Simulation summary

Calculations on Sc2ZrZn [P4/mmm] with PET-MAD-S 1.6 (machine-learned potential) yield a bulk modulus K of 65 GPa.

Calculations on BaPbSe2 [P63/mmc] with WC yield a calculated band gap of 1.2 eV.

Calculations on Y3Zn2CdIn6 [C2/m] (+2% [010] uniaxial strain) with r2SCAN meta-GGA yield a lattice parameter a of 11.00 Å, a cell length b of 6.520 Å, a lattice constant c of 7.754 Å, a theoretical density of 7.161 g cm⁻³, an average nearest-neighbour interatomic distance of 3.147 Å and a distance from yttrium to the closest atom in its first coordination shell of 3.142 Å.

With HSE06 hybrid DFT, we obtain for CuAg2Al [I4/mmm] (remark: doubtful: it relaxed to a cell whose proportions differ from the given one's by over 8%) a bulk modulus K of 106 GPa.

Calculations on CaSnTeO6 [P312] with TPSS yield a calculated band gap of 2.8 eV.

Calculations on YHfIr2Al [I-4m2] (using the YTiIr2Al cell parameters) with AM05 yield a calculated band gap of 0.0 eV.

With PBEsol+DMFT, we obtain for LaCoNiAs2 [I-4m2] (uniaxial strain ∥ [001]: -3%, transverse dimensions constant) a calculated band gap of 0.0 eV.

With r2SCAN+rVV10, we obtain for ScInSb2S6 [R3m] a volume of 23 Å³ per atom.

Calculations on LaAgMo2O8 [I-4] (at 10 GPa) with r2SCAN+SOC yield a calculated band gap of 2.3 eV.

With GGA-PBEsol, we obtain for MgCu2SiS4 [I-42m] a calculated direct gap Eg,dir of 1.642 eV. When MgCu2SiS4 (Pmn21) is measured, the band gap is 3.2 eV (powder, UV/Vis/NIR diffuse reflectance).

With RPA@r2SCAN, we obtain for ZnNbF6 [P312] (remark: doubtful: a missing or small moment may come from starting with too little spin, or none) an E_form of -2.8 eV per atom.

With rVV10, we obtain for ordered In0.5Ga0.5S0.25Se0.75 [Pm] (under biaxial strain of -1% in the (001) plane) a volume of 27 Å³ per atom.